DFT results

Y2SeBr3 [Imm2]
functional: rev-vdW-DF2
D_calc: 4.60 g/cm^3
energy relative to the most stable decomposition products: 129 meV/atom
N(E_F): 0.55 per eV per atom

Mn3Sb2S6 [C2]
functional: r2SCAN+rVV10
calculated E_g (direct): 1.08 eV

NbCrCo2Sb2 [I-42d]
functional: PBE
D_calc: 8.08 g/cm^3
atomisation energy per atom: 4.59 eV atom⁻¹
N(E_F): 0.58 per eV per atom

Na2IrTeO6 [R3]
functional: r²SCAN
remark: the magnetic order is undecided
net magnetization: 0.1 μB/atom

Cs2FeO(PO4) [Cc]
functional: r2SCAN+U
energy relative to the most stable decomposition products: 0 meV/atom

Hf9Zr4Fe23 [C2/m]
functional: r²SCAN
V/N: 15 Å³/atom

Mg2CoH7 [Fm-3m]
functional: r²SCAN
D_calc: 2.91 g/cm^3
atomisation energy per atom: 2.55 eV atom⁻¹

SrAcAsTe [P4/nmm]
functional: HSE06
calculated E_g (direct): 0.81 eV

Ra2ZrTiO6 [P4mm]
functional: r2SCANh
net magnetization: 0.0 μB/atom

CaU2N4 [P4/mmm]
functional: r²SCAN
D_calc: 8.99 g/cm^3
atomisation energy per atom: 5.74 eV atom⁻¹

CsLiZnS2 [P222], start: r²SCAN
functional: GW (G0W0 from r2SCAN)
calculated band gap E_g: 4.7 eV

KHgClF2 [Pm]
functional: HSE06
calculated E_g (direct): 4.22 eV

Cs3As [I4/m]
functional: r2SCAN+rVV10
D_calc: 3.44 g/cm^3
energy relative to the most stable decomposition products: 60 meV/atom
atomisation energy per atom: 1.75 eV atom⁻¹
N(E_F): 0.59 per eV per atom

CaTcSiO5 [C2/c]
functional: r²SCAN
V/N: 12 Å³/atom

Ir3SbS4 [Cc]
functional: HSE06
calculated E_g (direct): 1.62 eV

CuO [P42/mmc]
functional: r²SCAN
D_calc: 6.14 g/cm^3
energy relative to the most stable decomposition products: 9 meV/atom
atomisation energy per atom: 4.11 eV atom⁻¹
experiment: CuO (C2/c): cohesive energy 744.8 kJ/mol (standard enthalpy of atomisation at 298 K); CuO (tenorite, C2/c): density 6.4 g/cm³

TiVF6 [P4/mcc]
functional: r2SCAN+rVV10
formation energy from the elements: -3.5 eV atom⁻¹

LiAgSnTe2 [P4/nmm]
functional: HSE06 with spin-orbit coupling
minimum direct gap minus fundamental gap from HSE06 with spin-orbit coupling: 0.03 eV
SOC-induced band gap narrowing (HSE06): 0.12 eV

Co4Be3P [P1]
functional: r²SCAN
V/N: 9 Å³/atom

BaAuSn [P-6m2]
functional: r²SCAN
rigidity modulus: 15 GPa
modulus of elasticity: 40 GPa

LiFe2F6 [Cmmm], element: Li
functional: r2SCAN+U
average Li binding energy: 4.87 eV atom⁻¹
average open-circuit voltage (OCV) for full lithium removal: 4.87 V
relative volume increase over the lattice with all lithium extracted: -0.8 %
energy of the fully Li-extracted structure relative to competing phases: 181 meV/atom
average voltage for full Li extraction: 4.87 V

Ca2Ir9B6 [P6/mmm]
functional: r²SCAN
calculated band gap E_g: 0.0 eV

LaPd4Sb12 [Im-3]
functional: r²SCAN
net magnetization: 0.0 μB/atom

Li8SnAs [P-3m1]
functional: PBE
D_calc: 2.39 g/cm^3
atomisation energy per atom: 2.35 eV atom⁻¹
N(E_F): 0.17 per eV per atom

NiScTaO5 [Cmc21]
functional: PBE
D_calc: 5.95 g/cm^3
energy relative to the most stable decomposition products: 114 meV/atom
atomisation energy per atom: 6.56 eV atom⁻¹

Rb2Co2O5 [C2/m]
functional: r2SCAN+U
maximum atomic magnetic moment μ_max: 2.20 Bohr magnetons
magnetization: 0.00 T
absolute DOS spin polarization at E_F: 0.0 %
lowest energy among non-FM spin configurations, referenced to FM: -41 meV per magnetic atom

HfPtSi [P21/m]
functional: r²SCAN
D_calc: 13.86 g/cm^3
energy relative to the most stable decomposition products: 9 meV/atom
atomisation energy per atom: 6.72 eV atom⁻¹
N(E_F): 0.24 per eV per atom

K2AgCoF6 [P21/c]
functional: r2SCAN+rVV10
V/N: 14 Å³/atom

Na2RhO3 [C2/m], pH: 7
functional: a Pourbaix diagram (r2SCAN, with tabulated energies of ions and oxides)
Gibbs free energy relative to the stable Pourbaix phases at 1.23 V and pH 7: 0.39 eV atom⁻¹
fraction of atoms, not counting oxygen and hydrogen, that pass into solution or the gas phase at pH 7 and a potential of 1.23 V: 67 %
PBR based on oxygen-containing solid products (pH 7, 1.23 V): 0.5

Cr3GaC [Pm-3m]
functional: r²SCAN
rigidity modulus: 126 GPa
modulus of elasticity: 292 GPa

BaF2 [Cmc21]
functional: r2SCAN+rVV10
net magnetization: 0.0 μB/atom

Tl2CoBr4 [P21/m]
functional: r2SCAN+U+rVV10
formation energy from the elements: -0.8 eV atom⁻¹